Bi2OS2 [P4/nmm], start: r²SCAN | GW (G0W0 from r²SCAN) | computed bandgap energy: 1.36 eV [measured: optical gap = 0.99 eV (from a Tauc plot that assumes a direct transition, at an unstated temperature, by diffuse reflectance, on a powder)]